First-principles data

CrB-type NbB [Cmcm] | DFT-LDA | density of states within about 0.2 eV of the Fermi energy 0.237 states/eV per atom | mean magnitude of the group velocity on the Fermi surface 6.030 10⁵ m/s
tetragonal ZnAg2O4 [I41/a], with the lattice vectors of Ag2CdO4 | HISS | calculated minimum direct band gap 2.577 eV
orthorhombic Ag2V [Cmcm] | r2SCAN meta-GGA (remark: not the ground state; doubtful) | formation energy from the elements 0.3 eV atom⁻¹
Sc3HfSn2N2 [P3m1] | WC | density of states within about 0.2 eV of the Fermi energy 0.369 states/eV per atom
cristobalite-like BPO4, at 8 gigapascals | r2SCAN meta-GGA | relative volume variation -10.62 %
Sr5N2S2 [C2/m] | r2SCAN+SOC | direction-averaged hole mass m_h (harmonic mean) 2.306 m₀
rhombohedral Tl2MgSrCl6 [R-3] | DFT (PBEsol) | incompressibility 25 GPa
tetragonal InCuGeO4 [I-4] | DFT (PBEsol) | density of states within about 0.2 eV of the Fermi energy 0.630 states/eV per atom
monoclinic TaBiPbBaO6 [Cm] | r2SCAN meta-GGA | average volume per atom 16 Å³/atom
Sc3Ti2GaCo6 [Immm] | DFT (PBEsol) | net magnetic moment μ 0.2 μB per atom
cubic RuLuNaH6 [F-43m] | AM05 | calculated E_g 2.5 eV
Pb6S5Se [C2/m] | HSE06 hybrid DFT | average volume per atom 27 Å³/atom
rhombohedral ordered Sc0.5In0.5N [R-3m], at 15 gigapascals | DFT (PBEsol) | average volume per atom 11 Å³/atom
orthorhombic SnPb2Se3 [Immm] | r2SCAN meta-GGA | min. optical phonon freq. at Γ (imag. as negative) -61.55 cm-1
orthorhombic ordered Ga0.4Al0.6N [Imm2], at 15 gigapascals | mBJ | calculated E_g 4.6 eV; vs measured: Ga0.4Al0.6N (alloy, wurtzite, P63mc): band gap = 4.72 eV (film, 295 K, optical transmission)
monoclinic Al2NaS3I [Cm], under biaxial strain of -0.75% in the (001) plane | DFT (PBEsol) | ΔE vs. the undeformed cell 0.595 meV/atom | average in-plane stress (tensile positive) -0.491 GPa